crystal  space group  system  method  result  experiment
W3MoS5Te3  P3m1  Sb substituting for Te (site 1 of 3), 1 in 9  r2SCAN+rVV10  lattice constant a 3.279 Å; lattice constant c 26.49 Å; mean distance from the doped site to its 3 nearest neighbours 2.779 Å; change in volume per atom -0.329 %  -
Pt2Ni2Cu5Al  C2  manganese replacing copper (next to 2 Al, 6 Cu, 2 Ni and 2 Pt), 1/15 substitution  DFT-r2SCAN  lattice constant a 4.456 Å; lattice constant b 13.16 Å; lattice constant c 4.475 Å; mean distance from the doped site to its 12 nearest neighbours 2.619 Å; change in volume per atom 0.926 %  -
SrAg2InGa  Imm2  -  DFT-r2SCAN  lattice constant a 4.501 Å; lattice constant b 4.590 Å; lattice constant c 11.43 Å  -
NpAl2  Fd-3m  strontium replacing neptunium, x_Sr = 12.5%  DFT-PBEsol  lattice constant a 7.724 Å; mean distance from the doped site to its 16 nearest neighbours 3.291 Å; change in volume per atom 2.809 %  -
Sr2Cu2CoO2S2  I4/mmm  -  DFT-PBEsol  lattice constant a 3.791 Å; lattice constant c 18.65 Å; density 5.666 g/cm³; mean distance to the nearest neighbour 2.258 Å; shortest distance between two atoms 1.896 Å  a = 3.991, c = 17.716 Å (298 K, time-of-flight neutron powder diffraction)
CaPt2  P63/mmc  -  DFT-r2SCAN  lattice constant a 5.398 Å; lattice constant c 8.909 Å; density 12.71 g/cm³; mean distance to the nearest neighbour 2.841 Å; shortest distance between two atoms 2.664 Å  -
LiCoPO4 (lithium cobalt phosphate)  C2/c  -  DFT-r2SCAN  lattice constant a 5.447 Å; lattice constant b 8.138 Å; lattice constant c 6.168 Å  -
HgCrF6  R-3  cadmium replacing mercury, 1/4 substitution  DFT-r2SCAN  lattice constant a 5.111 Å; lattice constant c 14.25 Å; mean distance from the doped site to its 6 nearest neighbours 2.237 Å; change in volume per atom -0.636 %  -
HgAsP  R3m  selenium replacing phosphorus, 1/16 substitution  DFT-PBEsol  lattice constant a 3.415 Å; lattice constant c 20.72 Å; mean distance from the doped site to its 3 nearest neighbours 2.555 Å; change in volume per atom -3.523 %  -
2H-copper gallium oxide  -  tin replacing gallium, 1/8 substitution  DFT-PBEsol  lattice constant a 3.020 Å; lattice constant c 11.53 Å; mean distance from the doped site to its 6 nearest neighbours 2.098 Å; change in volume per atom 4.080 %  -
Li2SnF6 (lithium hexafluorostannate)  P42/mnm  -  DFT-HSE06  lattice constant a 4.732 Å; lattice constant c 9.199 Å; density 3.976 g/cm³; mean distance to the nearest neighbour 1.984 Å; shortest distance between two atoms 1.975 Å  -
KBaCoH6  F-43m  rubidium replacing potassium, 1/8 substitution  DFT-PBEsol  lattice constant a 7.752 Å; mean distance from the doped site to its 12 nearest neighbours 2.807 Å; change in volume per atom 0.685 %  -
InGaNAs  Pmm2  -  DFT-r2SCAN  lattice constant a 3.622 Å; lattice constant b 3.834 Å; lattice constant c 5.395 Å  -
ordered Mg0.5Cd0.5S0.75Se0.25  Cmmm  -  DFT-r2SCAN  lattice constant a 7.643 Å; lattice constant b 10.84 Å; lattice constant c 3.823 Å  -
Ni8Te  I4/mmm  -  DFT-r2SCAN  lattice constant a 7.574 Å; lattice constant c 3.612 Å; density 9.571 g/cm³; mean distance to the nearest neighbour 2.449 Å; shortest distance between two atoms 2.411 Å  -
MgZn6O7  Cm  aluminum replacing zinc (site 3 of 6), 1/18 substitution  DFT-r2SCAN  lattice constant a 14.01 Å; lattice constant b 3.222 Å; lattice constant c 7.880 Å; mean distance from the doped site to its 4 nearest neighbours 1.791 Å; change in volume per atom -0.058 %  -